{"formula": "LiFe3Co2O8", "sg": "R3m", "xc": "r²SCAN", "calculated gap between filled and empty bands at the mesh's k-points, which can be wider than the band gap (0 if under 0.1 eV) [eV]": 0.00}
{"formula": "Ta2LiCsO6", "sg": "Amm2, No. 38", "xc": "MACE-MPA-0 (machine-learned potential)", "remark": "without LO-TO splitting", "top optical phonon [cm-1]": 836}
{"formula": "NiPt", "sg": "R-3m", "xc": "PBE", "density of states within about 0.2 eV of the Fermi level [states/eV per atom]": 1.433, "mean Fermi velocity [10⁵ m/s]": 3.401, "spin polarisation near the Fermi level [%]": -66.99, "largest spin moment on one atom [μB]": 0.820, "lab value": "Ni0.5Pt0.5 (alloy, Fm-3m): ordered moment = 0.28 μB (for Ni, magnetic diffuse neutron scattering)"}
{"formula": "AlB2-type tantalum diboride", "sg": "P6/mmm, No. 191", "case": "shear strain of +3.38% between the [11-20] and [1-100] directions", "xc": "r²SCAN", "remark": "without LO-TO splitting", "top optical phonon [cm-1]": 847}
{"formula": "GeSi9C4", "sg": "Cm", "case": "+1.5% biaxial strain in the (100) plane, other dimensions held", "xc": "PBEsol", "density of states within about 0.4 eV of the Fermi level [states/eV per atom]": 0.134, "energy relative to the unstrained cell [meV/atom]": 6.343, "mean in-plane stress, positive in tension [GPa]": 4.704}
{"formula": "ordered Na0.75Li0.25Br", "sg": "P-43m, No. 215", "xc": "vdW-DF", "remark": "doubtful", "hole mass (harmonic mean over directions) [m_e]": 1.820}
{"formula": "TaNbN2", "sg": "P-6m2", "case": "-1% uniaxial strain along [0001]", "xc": "optB88-vdW", "remark": "doubtful", "density of states within about 0.2 eV of the Fermi level [states/eV per atom]": 0.072}
{"formula": "rock-salt lead(II) telluride", "sg": "Fm-3m, No. 225", "xc": "GFN1-xTB (tight binding)", "volume [Å³/atom]": 30.2, "lab value": "volume = 33.36 Å³/atom (120 K, diffraction)"}
{"formula": "InCuPI", "sg": "I2_12_12_1, No. 24", "case": "shear strain of +4.5% between the [010] and [001] directions", "xc": "MACE-MPA-0 (machine-learned potential)", "energy relative to the unstrained cell [meV/atom]": 2.434, "shear stress [GPa]": 0.625}
{"formula": "Al4P2AsSb", "sg": "P-42m", "xc": "PBE", "remark": "without LO-TO splitting", "top optical phonon [cm-1]": 390}
{"formula": "ZnCu", "sg": "R-3m, No. 166", "case": "under biaxial strain of +2.25% in the (0001) plane", "xc": "PBE", "calculated band gap [eV]": 0.00, "lab value": "unstrained ZnCu (Pm-3m): band gap = 0 eV (metallic, no gap)"}
{"formula": "Ta2NaKO6", "sg": "P4/mmm, No. 123", "case": "under biaxial strain of -1.2% in the (110) plane", "xc": "SevenNet-0 (machine-learned potential)", "energy relative to the unstrained cell [meV/atom]": 4.234, "mean in-plane stress, positive in tension [GPa]": -4.465}